formula & symmetry & case & theory & result & measured \\
\hline
trigonal RuNiCu & P3m1 & - & GGA-PBEsol & density of states within about 0.2 eV of the Fermi level 1.187 states/eV per atom; mean Fermi velocity 2.977 10⁵ m/s & - \\
Pt6SnSi & P4/mmm & at 1.5 GPa & GGA-PBE & density of states within about 0.2 eV of the Fermi level 0.332 states/eV per atom & - \\
rhombohedral ordered BeIr$_2$Ga$_{0.5}$Al$_{0.5}$ & R-3m & +1.6% (0001) biaxial strain & r²SCAN & density of states within about 0.2 eV of the Fermi level 0.225 states/eV per atom; energy relative to the unstrained cell 8.372 meV/atom; mean in-plane stress, positive in tension 6.825 GPa & - \\
BiPd & Pm-3m & - & revPBE & density of states within about 0.2 eV of the Fermi level 0.395 states/eV per atom; mean Fermi velocity 10.19 10⁵ m/s & - \\
rhombohedral HfNbCN & R3m & - & GGA-PBEsol & density of states within about 0.2 eV of the Fermi level 0.324 states/eV per atom; mean Fermi velocity 6.833 10⁵ m/s & - \\
fcc Pd & - & - & LDA & density of states within about 0.2 eV of the Fermi level 2.065 states/eV per atom; mean Fermi velocity 3.056 10⁵ m/s; shear modulus (Hill average) 58.37 GPa; Young's modulus (Hill average) 161.4 GPa; elastic constant C11 275.4 GPa; elastic constant C12 206.4 GPa & shear modulus 44.1 GPa (polycrystal, 293 K), Young's modulus 121 GPa, C11 227.1 GPa (single crystal, 300 K), C12 176.04 GPa (fcc, single crystal, 300 K, adiabatic) \\
orthorhombic Ti$_2$MoRu$_3$Si$_3$ & Amm2 & - & r²SCAN+rVV10 & density of states within about 0.2 eV of the Fermi level 0.703 states/eV per atom & - \\
Mo2PSe2 & R-3m & on the lattice of Mo2PTe2 & vdW-DF-cx & density of states within about 0.2 eV of the Fermi level 0.876 states/eV per atom; spin polarisation near the Fermi level 22.43 %; largest spin moment on one atom 0.161 μB & - \\
tetragonal FePd$_3$Co$_3$Al & P-4m2 & - & GGA-PBE & density of states within about 0.2 eV of the Fermi level 0.887 states/eV per atom; spin polarisation near the Fermi level -57.16 %; largest spin moment on one atom 3.033 μB & - \\
orthorhombic CoNi$_2$Si$_6$ & Immm & at 2.5 gigapascals & LDA & density of states within about 0.2 eV of the Fermi level 0.145 states/eV per atom & - \\
rhombohedral CuAc$_4$HgGe$_2$ & R-3m & in the unit cell of LiAc$_4$HgGe$_2$ & GGA-PBEsol & density of states within about 0.2 eV of the Fermi level 0.963 states/eV per atom & - \\
Sr2AgAuP2 & P-6m2 & - & optB88-vdW & density of states within about 0.2 eV of the Fermi level 0.027 states/eV per atom & - \\